Computed values

PBEsol predicts that HfTiC2 in P4/mmm has a bulk modulus of 252 GPa.
SCAN predicts that rock-salt ZnO in Fm-3m has a calculated direct band gap of 2.908 eV. Experiment gives ZnO (P63mc) a band gap of 3.44 eV (0 K, direct).
LDA predicts that galena (lead sulfide) has a mean atomic volume of 25 Å³ per atom. Experimentally, PbS (Fm-3m) has a volume of 25.86 Å³/atom (120 K, diffraction).
r²SCAN gives cubic LiGa2 intermetallic in Fm-3m, no. 225 (remark: without LO-TO splitting) an ω_max(Γ) of 426 1/cm.
PBEsol gives tetragonal Cd4SeTe3 in P-4m2, no. 115 a ΔEf of -0.4 eV/atom.
PBE predicts that tetragonal ZrTiNb2N4 (zirconium titanium niobium nitride) in I-4m2, no. 119 has a calculated bandgap energy of 0.0 eV.
PET-OMAD-S (machine-learned potential) gives AlB2-type lutetium diboride in P6/mmm, no. 191 a mean atomic volume of 11 Å³ per atom. As measured, it has a volume of 11.26 Å³/atom (diffraction).
LDA gives cubic zirconium carbide a density of states N(E) averaged over approximately EF ± 0.2 eV of 0.150 states/eV per atom.